DFT results

HSE06 gives Co2Pt4AuCu [P4mm, tetragonal] (-1.5% biaxial strain in the (110) plane) a density of states within about 0.2 eV of the Fermi level of 0.335 states/eV per atom, a spin polarisation near the Fermi level of -23.47 % and a largest spin moment on one atom of 2.405 μB.

HSE06 gives CuAlTe2 [I-42d, tetragonal] (+3% biaxial strain in the (001) plane) a computed band gap of 2.03 eV. Measurements on unstrained CuAlTe2 (I-42d) find a band gap of 2.06 eV (approximate).

r2SCAN predicts that Lu2O3 [Cmcm, orthorhombic] (-3% biaxial strain in the (010) plane) has a lattice constant a of 3.078 Å, a lattice constant b of 10.72 Å, a lattice constant c of 7.366 Å, a density of 10.88 g/cm³, a mean distance to the nearest neighbour of 2.184 Å and a shortest distance from Lu to its first shell of neighbours of 2.145 Å. Experiment gives unstrained Lu2O3 (bcc, Ia-3) a density of 9.42 g/cm³.

BEEF-vdW predicts that Zr3CuAs [Cmcm, orthorhombic] has a computed band gap of 0.00 eV.

r2SCAN predicts that CdGa4P4Se [R3m, rhombohedral] (on the lattice of CdGa4As4Se) has a hole mass (harmonic mean over directions) of 0.192 m_e.

r²SCAN+D3(BJ) predicts that CsCuC2 [P4_2/mmc, tetragonal] has a volume of 27.5 Å³/atom.

PBEsol gives SrFeN2 [Cmce] (+1.5% biaxial strain in the (100) plane) a volume of 13.8 Å³/atom.

HSE06 gives GeH2F2 [C2/m, monoclinic] an electron effective mass of 0.91 m_e.

HSE06 gives PtAu2AgIn2 [R3m, rhombohedral] (at 3 GPa) a computed band gap of 0.00 eV.

r²SCAN+rVV10 gives TaSi2 [Cmcm] a volume of 14.8 Å³/atom. In the lab, TaSi2 (P6422) shows a volume of 14.47 Å³/atom (diffraction).

MACE-MPA-0 (machine-learned potential) predicts that TaIrCo4 [F-43m] (-0.75% biaxial strain in the (001) plane) has an energy relative to the unstrained cell of 1.808 meV/atom and a mean in-plane stress, positive in tension of -3.135 GPa.

PBEsol predicts that Mg2Zn3S4Te [R3m, rhombohedral] has an extinction coefficient at 193 nm of 1.958.

GW (G0W0@HSE06) predicts that kyanite (Al2SiO5) (+3% uniaxial strain along [010]) has a computed band gap of 8.99 eV. When unstrained Al2SiO5 (kyanite, P-1) is measured, the band gap is 9.4 eV (300 K, normal-incidence specular reflectance).

rVV10 predicts that C16H4F6P2S2 [P-1, triclinic] has a computed band gap of 1.36 eV.

r2SCAN predicts that a two-dimensional structure of CoI2 (on the lattice of CdI2) has an ionization potential of 6.47 eV.

HSE06 gives HfV5 [Cmmm, orthorhombic] (remark: without LO-TO splitting) a highest zone-center phonon of 294 cm-1.